DFT results

Formula	Symmetry	Case	Theory	Remark	Result	expt.
In4Bi3As	P-43m, cubic	wavelength: 532, thickness: 10	PBEsol	only rough, in a semimetal	plasma frequency anisotropy ωp,mid/ωp,max along the principal axes 1	-
ZrTi2Sb (131) surface	Cmcm, orthorhombic	-	PBEsol	-	specific surface energy 1.7 J/m²	-
La3GaTe6	Cmc2_1, orthorhombic	-	r2SCAN+rVV10	-	average volume per atom 36 Å³ per atom	-
Ca2Ag5	Ibam, orthorhombic	-	r2SCAN	-	crystallographic density Dx 6.76 g/cc; energy relative to competing phases 45 meV/atom; cohesive energy 2.85 eV atom⁻¹; density of states at the Fermi level 0.38 per eV per atom	-
SrAlSiN3	Cc, monoclinic	temperature: 600, bands: hse06, carriers: holes, doping: 19	r2SCAN's bands fitted to HSE06's (with spin-orbit coupling)	-	band gap used in the calculation (HSE06 with spin-orbit coupling) 4.60 eV	-
NbIrGe	Pnma, orthorhombic	-	PBEsol	-	average volume per atom 15 Å³ per atom	volume = 15.52 Å³/atom (diffraction)
RaTa7O9	P4/mmm, tetragonal	-	r2SCAN	-	crystallographic density Dx 12.34 g/cc; energy relative to competing phases 31 meV/atom; cohesive energy 7.34 eV atom⁻¹; density of states at the Fermi level 0.16 per eV per atom	-
CsTlPb	Imma, orthorhombic	-	r2SCAN	-	magnetization M 0.0 Bohr magnetons per atom	-
YSb5O14	Pnma, orthorhombic	-	r2SCAN	-	crystallographic density Dx 5.18 g/cc; energy relative to competing phases 247 meV/atom; cohesive energy 4.37 eV atom⁻¹	-
CuAu-I ordered InGaAs2	P-4m2	-	HSE06	-	HSE06 lattice thermal conductivity in the a direction at room temperature from the phonon BTE 23.39 W/(m K); BTE-calculated LTC along the b axis at room temperature using HSE06 23.39 W/(m K); HSE06 lattice thermal conductivity κ_lat in the c direction at room temperature from the phonon Boltzmann equation 19.96 W/(m K); thermal-conductivity-weighted median phonon mean free path at room temperature from HSE06 BTE calculations 239.7 nm; average lattice thermal conductivity without isotope scattering at room temperature from the Boltzmann transport equation using HSE06 22.36 W/(m K); relative contribution of four-phonon processes to the scattering of heat-carrying modes at room temperature, from the Boltzmann transport equation with HSE06 11.0 %	In0.5Ga0.5As (alloy, F-43m): thermal conductivity = 0.05 W/(cm K) (polycrystal, lattice part, minimum of the alloy series)
Ti3V2Ge3	P6_3/mcm, hexagonal	gap: HSE06	Meep, on PBEsol	-	two-pitch best-focus delta of the mask 5.8 nm; photomask dense-line image contrast 95.1 %	-
Mg4CuIn3	P4/mmm, tetragonal	-	r2SCAN, with independent particles	-	Im(ñ) of the film at 365 nm 3.64; film n at 365 nm 0.76	-
Ho2Ni5B4	C2/m	(001) surface, no spin	r2SCAN	-	work function 2.8 eV	-
La2Cu2Sn (111) surface	Cmmm, orthorhombic	-	r2SCAN	-	specific surface energy 0.9 J/m²	-
CaGe3Se4	Pm, monoclinic	-	r2SCAN+rVV10	-	magnetization M 0.0 Bohr magnetons per atom	-
La2TiO5	Pnma, orthorhombic	-	HSE06	without LO-TO splitting	highest optical phonon frequency at Γ 849 cm^-1	-
Cu2Al2TeS3	C2, monoclinic	-	ensemble Monte Carlo (on r2SCAN's valleys corrected by HSE06)	-	percentage fall in electron velocity from its maximum on doubling the field 16 %; peak electron drift velocity 1.467 10⁷ cm/s; field required for 90% of maximum electron velocity 44 kV/cm; Monte Carlo electron mobility along the field 630 cm² V⁻¹ s⁻¹; average energy per electron in an electric field of 100 kV/cm 0.279 eV; electron ⟨v⟩ over the first 50 nm travelled at F = 100 kV/cm 1.78 10⁷ cm/s	-
ScPtSi2	Pnma, orthorhombic	-	phonons alone in r2SCAN, at 300 K	-	mean free path of conduction electrons at room temperature with the r2SCAN meta-GGA 4.7 nm	-
GaAlTe3	Cc, monoclinic	temperature: 300	PBEsol	-	PBEsol phonon thermal conductivity in the c direction at room temperature from the Boltzmann transport equation 2.84 W/(m K)	-
orthorhombic InS	-	-	r2SCAN's bands fitted to HSE06's (with spin-orbit coupling)	-	band gap used in the calculation (HSE06 with spin-orbit coupling) 1.82 eV	-
Sr2ZnO3	C2/c, monoclinic	-	r2SCAN	-	E_f -2.5 eV atom⁻¹	-
In4Se3	Pnnm, orthorhombic	-	PBEsol	-	average volume per atom 27 Å³ per atom	-
YMoN3	C2/c, monoclinic	-	r2SCAN+rVV10, without spin-orbit coupling, over all directions	-	average electron effective mass 1.89 m₀	-
YNi4Ge2 (101) surface	Pnma, orthorhombic	without spin polarization	r2SCAN	-	specific surface energy 1.2 J/m²	-
Sr3Ga2O6	I4/mmm	-	r2SCAN	-	E_f -2.6 eV atom⁻¹	-
CaZn2P2	P-3m1, trigonal	-	strained cells' stresses (r2SCAN+rVV10)	-	longitudinal modulus M passed to AMSET 144 GPa	-
LiNiVO4	P4_122, tetragonal	-	r2SCAN+U	-	crystallographic density Dx 4.36 g/cc; energy relative to competing phases -7 meV/atom	LiNiVO4 (spinel, Fd-3m): density = 4.328 g/cm³ (X-ray density)
HgZn2Te3	Cc, monoclinic	-	r2SCAN	-	lattice thermal conductivity along the most conductive direction at room temperature (BTE, r2SCAN) 1.90 W/(m K)	-
Sr2Rh3Zn	R-3m	(01-12) surface	r2SCAN	-	work function 3.0 eV	-
BaBi2O6	P-31m	-	r2SCAN+rVV10	-	electron Fröhlich coupling constant α 2.03; large electron polaron binding energy 94.2 meV; Fröhlich polaron mass for electrons 0.680 m₀; zero-frequency permittivity ε(0) used in polaron modelling 11.3; average LO phonon energy 46 meV	-
Hf3Zr5N8	R-3m, rhombohedral	-	r2SCAN, quasi-harmonic to first order	-	r²SCAN orientation-averaged coefficient of linear thermal expansion at room temperature 6.8 ppm/°C; linear thermal expansivity α averaged from 300 K to 1000 K using the r2SCAN meta-GGA 8.0 ppm/°C; r2SCAN Grüneisen parameter γ at room temperature 1.91; r2SCAN thermal pressure coefficient at room temperature 5.34 MPa/K	-
Hf2Fe3Si	P6_3/mmc, hexagonal	-	Meep, on r2SCAN	-	wire-grid PER at 248 nm 27.9 dB; wire-grid transmittance T at λ = 248 nm 45 %	-